Ge3Sn in P-6m2
functional: PET-OMat-S (machine-learned potential)
ΔH_f: 0.05 eV atom⁻¹

ilmenite-type nickel titanium oxide
functional: PBE+U
lattice parameter a: 5.075 Å
c lattice constant: 13.96 Å
measured: a = 5.028, c = 13.767 Å (single crystal, 100 K, single-crystal X-ray diffraction)

B3 zinc(II) oxide
functional: PET-OMat-S (machine-learned potential)
remark: without LO-TO splitting
highest optical phonon frequency at Γ: 361 cm^-1
measured: ZnO (P63mc): highest zone-centre phonon 552 cm⁻¹ (the silent B1 mode, at 10 K, by inelastic neutron scattering, on a single crystal)

ordered In0.8Ga0.2As in R3m, #160, at 4 GPa
functional: DFT-PBEsol
lattice parameter a: 4.162 Å
c lattice constant: 51.09 Å
mass density: 5.873 g/cm3
mean nearest-neighbour distance: 2.529 Å
minimum first-shell distance around Ga: 2.410 Å
longest center-to-vertex distance in the Ga coordination polyhedron: 2.499 Å